Computed values

Calculations on diiron nickel tetraoxide (NiFe₂O₄) (Imma) with r²SCAN+U yield a cell volume per atom of 10.5 Å³ per atom.

With DFT-r2SCAN, we obtain for K7LiSi8 (Pa-3) a cell volume per atom of 30.4 Å³ per atom.

With r²SCAN+U, we obtain for LaCu₂O₄ (C2/c) a cell volume per atom of 12.1 Å³ per atom.

Calculations on GaTiO₃ (C2/m) with r²SCAN+U yield a cell volume per atom of 14.1 Å³ per atom.

Calculations on ZnFe₂GeN₄ (I4̄) with DFT-r2SCAN yield a cell volume per atom of 11.3 Å³ per atom.

With DFT-r2SCAN, we obtain for CoRu (Pmma) a cell volume per atom of 12.1 Å³ per atom.

With DFT-PBEsol, we obtain for Dy₂MgS₄ (Fd3̄m) a cell volume per atom of 24.1 Å³ per atom.

Calculations on Al₆O₈(O₂) (C2/m) with DFT-r2SCAN yield a cell volume per atom of 9.3 Å³ per atom.

Calculations on Mo₅Si₂ (P4₂/mmc) with DFT-r2SCAN yield a cell volume per atom of 14.5 Å³ per atom.

With DFT-r2SCAN, we obtain for RbKAgO(NO₃) (Pca2₁) (treated as non-magnetic) a cell volume per atom of 17.8 Å³ per atom.

With DFT-r2SCAN, we obtain for Hf₂TaC (P2₁/m) a cell volume per atom of 16.7 Å³ per atom.

Calculations on Co₆B (P4/mbm) with DFT-r2SCAN yield a cell volume per atom of 9.9 Å³ per atom.

Calculations on MnCo₃ (P6₃/mmc) with DFT-PBEsol yield a cell volume per atom of 10.2 Å³ per atom.

Calculations on zinc titanium nitride (ZnTiN₂) (Cm) with DFT-r2SCAN yield a cell volume per atom of 10.6 Å³ per atom.

Calculations on Y2GeTe4 (Cm) with r²SCAN+rVV10 yield a cell volume per atom of 32.5 Å³ per atom.

With DFT-r2SCAN, we obtain for CaMnSi (P4/nmm) a cell volume per atom of 20.7 Å³ per atom. Experiment gives CaMnSi (P4/nmm) a volume of 20.81 Å³/atom (diffraction).

With r²SCAN+rVV10, we obtain for CaLaThB3N6 (P-1) a cell volume per atom of 12.1 Å³ per atom.

With DFT-r2SCAN, we obtain for CaLa₂IrO₆ (P2₁/m) a cell volume per atom of 14.9 Å³ per atom.

With r²SCAN+rVV10, we obtain for AgCuSF₆ (P1̄) a cell volume per atom of 13.2 Å³ per atom.

Calculations on Ag4WO5 (Cmcm) with DFT-HSE06 yield a cell volume per atom of 21.2 Å³ per atom.

With DFT-r2SCAN, we obtain for ZnFe₂S₄ (I4̄) a cell volume per atom of 20.6 Å³ per atom.

With r²SCAN+U+rVV10, we obtain for Hg₂MnF₆ (Pca2₁) a cell volume per atom of 13.6 Å³ per atom.

With DFT-r2SCAN, we obtain for Ti2RuSi (P31m) a cell volume per atom of 14.8 Å³ per atom.

Calculations on NiB₁₂ (R3̄m) with DFT-r2SCAN yield a cell volume per atom of 7.1 Å³ per atom.